Task: estimate the r2SCAN+rVV10 result for monoclinic NaS2Sb.
Answer: volume 24 Å³/atom
Experimentally, NaS2Sb (P-1) has a volume of 23.95 Å³/atom (diffraction).

Task: estimate the LDA result for cubic As3Ir (Im-3).
Answer: volume 19 Å³/atom
Experiment gives it a volume of 18.97 Å³/atom (diffraction).

Task: estimate the RPBE result for ThSi2-type BaGe2.
Answer: volume 30 Å³/atom
Experiment gives it a volume of 27.76 Å³/atom (diffraction).

Q: What does r2SCAN+D4 give for tetragonal AsFe2 (P4/nmm)?
A: The volume is 14 Å³/atom.
When it is measured, the volume is 13.10 Å³/atom (diffraction).

Task: estimate the HSE06+D3 result for A15 GaV3.
Answer: volume 14 Å³/atom

Task: estimate the optB86b-vdW result for full-Heusler Pd2SnTi.
Answer: volume 17 Å³/atom

Task: estimate the PET-OMATPES (a learned potential that was trained on r2SCAN), at its own relaxed structure and not DFT's result for L12 FePt3 (Pm-3m).
Answer: volume 15 Å³/atom
Experimentally, it has a volume of 14.42 Å³/atom (diffraction).

Q: What does LAK give for Ca2Fe2O5 (Pnma)?
A: The volume is 13 Å³/atom.
In the lab, Ca2Fe2O5 (Pnma) shows a volume of 12.40 Å³/atom (diffraction).

Task: estimate the PBEsol, at 300 K with vibrations, on the crystal relaxed again in that result for karrooite (MgTi2O5) (Cmcm).
Answer: volume 11 Å³/atom
As measured, MgTi2O5 (Cmcm) has a volume of 11.37 Å³/atom (diffraction).

Task: estimate the LAK result for marcasite-type FeSe2 (Pnnm).
Answer: volume 22 Å³/atom
When it is measured, the volume is 16.61 Å³/atom (diffraction).

Task: estimate the GGA-PBE result for rocksalt NV.
Answer: volume 9 Å³/atom
In the lab, it shows a volume of 8.82 Å³/atom (293 K, diffraction).

Task: estimate the HSEsol result for orthorhombic FeLa4S10Sb2 (Pbcm).
Answer: volume 22 Å³/atom
Experiment gives it a volume of 22.43 Å³/atom (293 K, diffraction).

Task: estimate the r2SCAN0 result for rhombohedral AlO3Pr.
Answer: volume 11 Å³/atom
Experimentally, it has a volume of 10.78 Å³/atom (diffraction).

Q: What does MACE-MPA-0 (a learned potential that was trained on PBE), at its own relaxed structure and not DFT's give for cubic Laves phase GdRh2?
A: The volume is 18 Å³/atom.

Task: estimate the MS2 result for monoclinic Mo4O15Y2 (P21/c).
Answer: volume 16 Å³/atom
Experimentally, it has a volume of 15.79 Å³/atom (293 K, diffraction).

Q: What does PET-OMat (a learned potential that was trained on PBE), at its own relaxed structure and not DFT's give for cubic BaO3Zr?
A: The volume is 15 Å³/atom.
In the lab, it shows a volume of 14.73 Å³/atom (diffraction).

Task: estimate the vdW-DF3-opt2 result for α-CW.
Answer: volume 10 Å³/atom
As measured, it has a volume of 10.38 Å³/atom (300 K, diffraction).

Task: estimate the GGA-PBEsol result for cubic CaCl3Cs.
Answer: volume 31 Å³/atom

Task: estimate the r2SCAN+D3 result for orthorhombic F2S3SnSr2 (Pnma).
Answer: volume 21 Å³/atom
Experimentally, F2S3SnSr2 (Pnma) has a volume of 20.79 Å³/atom (diffraction).

Q: What does LDA give for hexagonal Mn3Sn (P63/mmc)?
A: The volume is 13 Å³/atom.
Experimentally, it has a volume of 15.77 Å³/atom (diffraction).

Q: What does HSE06+D3 give for BiNbO4 (Pnna)?
A: The volume is 13 Å³/atom.
Measurements on it find a volume of 13.83 Å³/atom (diffraction).

Task: estimate the HSE result for LuNiSi3 (Cmmm).
Answer: volume 16 Å³/atom

Task: estimate the GGA-PBE result for fluorite-type H2La.
Answer: volume 15 Å³/atom
In the lab, it shows a volume of 15.17 Å³/atom (diffraction).

Q: What does vdW-DF2 give for orthorhombic CsErSe3Zn (Cmcm)?
A: The volume is 33 Å³/atom.
Experiment gives it a volume of 29.45 Å³/atom (153 K, diffraction).